Calculated properties

SiZrO₄ (I-4m2), (001)-plane biaxial strain: -1.2% by rigid-ion Morse (force field) (remark: doubtful: it relaxed to a cell whose proportions differ from the given one's by over 8%; without LO-TO splitting) -> highest optical phonon frequency at Γ 1037 cm^-1 [experiment: unstrained SiZrO4 (zircon, tetragonal, I41/amd): highest zone-centre phonon 1008 cm⁻¹ (Raman spectroscopy)]
Sr₂ZrRuO₆ (strontium zirconium ruthenium oxide) (C2/m), uniaxial strain ∥ [100]: +3% by MACE-MPA-0 (machine-learned potential) -> E_strain 6.037 meV/atom, uniaxial normal stress (compression negative) 4.827 GPa
matlockite-type BaFI by r2SCAN -> wavenumber of the lowest-lying optical phonon at the Brillouin zone centre (negative if imaginary) 65.12 cm^-1, average high-frequency dielectric constant 3.468, n_avg (long-wavelength limit, mean over directions) 1.862, birefringence Δn (ne − no) -0.042
corundum divanadium trioxide, (10-10)-plane biaxial strain: -1% by r2SCAN (remark: doubtful: the cells may be in different spin or electronic states, so their differences needn't come from the stated change) -> electronic density of states near the Fermi level (within about 0.2 eV) 0.469 states/eV per atom, spin polarization ratio near the Fermi energy 36.24 %, maximum atom-resolved spin moment 1.206 μ_B [experiment: unstrained V2O3 (R-3c): ordered moment 1.2 μB (for V)]
AlB₃N₂P₂ (P3m1) by r2SCAN+rVV10 -> atomic volume 11.5 Å³/atom
Co₃PtSi₄ (cobalt platinum silicide) (R3), at p = 4 GPa by LDA -> electronic density of states near the Fermi level (within about 0.2 eV) 0.418 states/eV per atom
barium iron tantalate (P4/mmm) by WC (remark: not the ground state; doubtful: it includes the strain energy of another functional's geometry) -> ΔHf -2.65 eV per atom
AlBN₂ (Cm), (001)-plane biaxial strain: +1% by GW (G0W0@PBE) -> calculated electronic band gap 3.67 eV
MnCdCu₄Si₂Se₈ (Pm) by HSE06 -> total magnetic moment per atom 0.31 μ_B/atom
Hf₈C₃N₃ (Cm), 67% unlike-species pairs, Cm ordering by BLYP -> electronic density of states near the Fermi level (within about 0.4 eV) 0.440 states/eV per atom
Sb₄SeTe₅ (P1), (010)-plane biaxial strain: +0.5% by r2SCAN+D3(BJ) -> calculated electronic band gap 0.28 eV
bismuth monotelluride (R-3m), (0001)-plane biaxial strain: +0.75% by PET-MAD-S 1.6 (machine-learned potential) (remark: doubtful: it relaxed to a cell whose proportions differ from the given one's by over 8%) -> atomic volume 33.6 Å³/atom [experiment: unstrained BiTe (P-3m1): volume 33.89 Å³/atom (diffraction)]